DFT results

RuIrNi₂Al₄ (space group No. 25), biaxially strained by +1.5% in the (001) plane by r2SCAN → atomic volume 12.8 Å^3/atom
AgIn₅ (space group No. 140), at a pressure of 1 GPa by r2SCAN → atomic volume 24.4 Å^3/atom
body-centered cubic molybdenum, [001] axis strained uniaxially by +1.2% by AM05 → atomic volume 15.4 Å^3/atom [measured: unstrained Mo (Im-3m): volume 15.58 Å³/atom (diffraction)]
Ba2TlNbO6 (space group Fm-3m) by HSE06 → atomic volume 14.8 Å^3/atom
orthorhombic palladium monosilicide, at a pressure of 4.5 GPa by PET-OMat-S (machine-learned potential) → atomic volume 14.6 Å^3/atom [measured: PdSi (Pnma) at ambient pressure: volume 14.65 Å³/atom (diffraction)]
BaZnAsF (space group No. 129) by PET-MAD-S 1.6 (machine-learned potential) → atomic volume 21.5 Å^3/atom
NbPtS₂Se₂ (space group No. 6), at a pressure of 2 GPa by rev-vdW-DF2 → atomic volume 19.4 Å^3/atom
Ba₃Zn₂Pb₂Si₂ (space group No. 8) by r2SCAN → atomic volume 30.5 Å^3/atom
NiAs-type IrSn by PBEsol → atomic volume 19.1 Å^3/atom [measured: volume 19.05 Å³/atom (diffraction)]
Sb₄Al₃PAs₆ (space group No. 160) by PBEsol → atomic volume 28.0 Å^3/atom
Cu₂GaMnSe₄ (space group No. 121) by r2SCAN → atomic volume 22.1 Å^3/atom
BaLa2Nb2O9 (space group I4/mmm), -1% uniaxial strain along [100] by PET-MAD-S 1.6+D3(BJ) (machine-learned potential) → atomic volume 13.9 Å^3/atom